Calculated properties

[r²SCAN] Cd4Zn3S6Se (space group R3m), +0.5% biaxial strain in the (0001) plane (remark: without LO-TO splitting): ω_max(Γ) = 333 cm^-1
[r²SCAN+D3(BJ)] BiSI (space group C2/m) (remark: without LO-TO splitting): ω_max(Γ) = 286 cm^-1 [expt.: BiSI (Pnma): highest zone-centre phonon 284 cm⁻¹ (film, Raman)]
[r²SCAN+D3(BJ)] PtSSnTe3 (space group P3m1), +1% [11-20] uniaxial strain, lateral dimensions fixed (remark: without LO-TO splitting): ω_max(Γ) = 248 cm^-1
[PET-MAD-S 1.6 (machine-learned potential)] Al5CuPt4 (space group P4/m) (remark: doubtful: it relaxed to a cell whose proportions differ from the given one's by over 8%; without LO-TO splitting): ω_max(Γ) = 353 cm^-1
[PBEsol] Au3CsS2 (space group P-3m1) (remark: without LO-TO splitting): ω_max(Γ) = 340 cm^-1
[PET-OMAD-S (machine-learned potential)] HfNbAs (space group P4/nmm) (remark: without LO-TO splitting): ω_max(Γ) = 268 cm^-1
[PET-OMat-S (machine-learned potential)] Rb3RhH6 (space group Fm-3m) (remark: without LO-TO splitting): ω_max(Γ) = 1852 cm^-1
[PET-OMAD-S (machine-learned potential)] Ti5Nb (space group P-62m) (remark: without LO-TO splitting): ω_max(Γ) = 280 cm^-1
[PBEsol] Al3CuRu2 (space group P4/mmm) (remark: without LO-TO splitting): ω_max(Γ) = 377 cm^-1
[r²SCAN] B2CdO6Si (space group R-3), same cell size and shape as CdB2GeO6 (remark: without LO-TO splitting): ω_max(Γ) = 1207 cm^-1
[r²SCAN] PtSiZr (space group Pnma) (remark: without LO-TO splitting): ω_max(Γ) = 382 cm^-1
[LDA] MoZr3 (space group Immm) (remark: without LO-TO splitting): ω_max(Γ) = 202 cm^-1